{"formula": "HfSi", "sg": "Cmmm", "xc": "DFT (r2SCAN)", "electronic DOS in a window of about ±0.2 eV centered on the Fermi energy [states/eV per atom]": 0.419}
{"formula": "ferroelectric orthorhombic HfO2", "xc": "PW91", "calculated bandgap [eV]": 4.43, "measured": "HfO2 (phase not stated): band gap = 5.5 eV (approximate)"}
{"formula": "Sr2Ti2Bi2OF2", "sg": "I4/mmm", "xc": "BLYP", "cell volume per atom [Å^3/atom]": 21.8}
{"formula": "ordered TiSi0.5Ge1.5", "sg": "C2", "case": "[001] axis strained uniaxially by +1%", "xc": "DFT (r2SCAN)", "calculated bandgap [eV]": 0.00}
{"formula": "Ag2SiO3", "sg": "Pmmn", "xc": "DFT (PBEsol)", "calculated bandgap [eV]": 0.00}
{"formula": "YHf2Zr", "sg": "Pmm2", "xc": "SevenNet-0 (machine-learned potential)", "lowest zone-center optical phonon frequency (negative if imaginary) [1/cm]": 42.83}
{"formula": "Zn3Sn", "sg": "I4/mmm", "xc": "DFT (PBE)", "calculated bandgap [eV]": 0.00}
{"formula": "ThCo2H2", "sg": "P6/mmm", "xc": "MS2", "electronic DOS in a window of about ±0.2 eV centered on the Fermi energy [states/eV per atom]": 0.648}
{"formula": "Ta3Al5", "sg": "Pmmm", "case": "under biaxial strain of -1.2% in the (010) plane", "xc": "DFT (PBE)", "cell volume per atom [Å^3/atom]": 16.2}
{"formula": "Ba2MnNiO6", "sg": "P4/mmm", "case": "[110] axis strained uniaxially by -1%", "xc": "DFT (PBE)", "cell volume per atom [Å^3/atom]": 12.4}
{"formula": "alpha-ZrSi", "sg": "Pnma", "xc": "DFT (PBE)", "cell volume per atom [Å^3/atom]": 17.8, "measured": "volume = 17.41 Å³/atom (diffraction)"}
{"formula": "BiTaBr8", "sg": "P2/m", "xc": "HSE06@PBE", "calculated minimum vertical band gap [eV]": 1.524}
{"formula": "SrFe2HfO6", "sg": "R32", "xc": "WC", "remark": "not the ground state", "net spin moment [μB/atom]": 0.67}
{"formula": "Cu2O", "sg": "Pn-3m", "case": "under biaxial strain of +3% in the (001) plane", "xc": "rigid-ion Morse (force field)", "cell volume per atom [Å^3/atom]": 12.8, "measured": "unstrained Cu2O (Pn-3m): volume = 12.96 Å³/atom (diffraction)"}
{"formula": "Sn4S2TeSe", "sg": "Pm", "case": "+2.4% biaxial strain in the (001) plane", "xc": "GW (G₀W₀@PBE)", "calculated bandgap [eV]": 1.09}
{"formula": "MoSeTe", "sg": "P-6m2", "case": "under biaxial strain of -3% in the (0001) plane", "xc": "LDA (VWN)", "calculated minimum vertical band gap [eV]": 0.884}
{"formula": "MoTe2", "case": "free-standing 2D crystal", "xc": "SCAN", "electron affinity [eV]": 3.75}
{"formula": "Ti4CoNi3Si4", "sg": "Pm", "xc": "DFT (PBE)", "calculated bandgap [eV]": 0.00}
{"formula": "CsW2Se6", "sg": "Fd-3m", "xc": "LAK", "remark": "doubtful", "electronic DOS in a window of about ±0.4 eV centered on the Fermi energy [states/eV per atom]": 0.535}
{"formula": "cubic EuTiO3", "case": "[110] axis strained uniaxially by -1%", "xc": "CHGNet 0.3.0 (machine-learned potential)", "cell volume per atom [Å^3/atom]": 12.2, "measured": "unstrained EuTiO3 (Pm-3m): volume = 11.91 Å³/atom (diffraction)"}
{"formula": "ZrMo2S6", "case": "free-standing 2D crystal, in the ZrSn2S6 lattice", "xc": "DFT (PBEsol)", "calculated bandgap [eV]": 0.00}
{"formula": "In4GaAl2P7", "sg": "R3m", "case": "-1% uniaxial strain along [0001]", "xc": "DFT (PBEsol)", "electron band mass [m_0]": 0.13}
{"formula": "Pt3Ag3SnSb", "sg": "Pmm2", "xc": "DFT (PBE)", "ΔEf [eV atom⁻¹]": -0.11}
{"formula": "MgCd2ZnSe4", "sg": "I-4", "xc": "PET-OMAD-S+D3(BJ) (machine-learned potential)", "shear modulus (VRH average) [GPa]": 16.11, "VRH Young's modulus [GPa]": 44.15, "c11 [GPa]": 68.80, "c12 [GPa]": 50.75, "c13 [GPa]": 50.64, "c33 [GPa]": 69.55}
{"formula": "MnTe", "sg": "P6_3/mmc", "xc": "PBEsol+SOC", "net spin moment [μB/atom]": 0.00}
{"formula": "Bi4P2Te5Se", "sg": "P3m1", "case": "under biaxial strain of +1% in the (10-10) plane", "xc": "MACE-MPA-0 (machine-learned potential)", "strain energy [meV per atom]": 0.404, "mean in-plane stress σ∥ (positive = tensile) [GPa]": 0.409}
{"formula": "CuNiAuZn", "sg": "F-43m", "case": "on the lattice of PdNiAuZn", "xc": "DFT (PBE)", "net spin moment [μB/atom]": 0.00}
{"formula": "cubic Laves phase MgZn2", "xc": "DFT (r2SCAN)", "cell volume per atom [Å^3/atom]": 16.0, "measured": "MgZn2 (P63/mmc): volume = 16.23 Å³/atom (diffraction)"}
{"formula": "Cd2ZnI6", "sg": "P-3m1", "xc": "PET-OMAD-S+D3(BJ) (machine-learned potential)", "bulk modulus B [GPa]": 25}
{"formula": "Zr2CrSi6", "sg": "C222", "case": "in the Ti2CrSi6 lattice", "xc": "r2SCAN+rVV10", "remark": "doubtful: the average over energy may be far from the value at the Fermi level itself, and can even change the other way", "electronic DOS in a window of about ±0.2 eV centered on the Fermi energy [states/eV per atom]": 0.290}
{"formula": "PbMgFeH6", "sg": "F-43m", "case": "at p = 4 GPa", "xc": "DFT (PBE)", "calculated minimum vertical band gap [eV]": 0.556}
{"formula": "ordered PdGe0.5Si0.5", "sg": "Pmn2_1", "case": "under biaxial strain of +1.5% in the (001) plane", "xc": "DFT (r2SCAN)", "calculated bandgap [eV]": 0.00}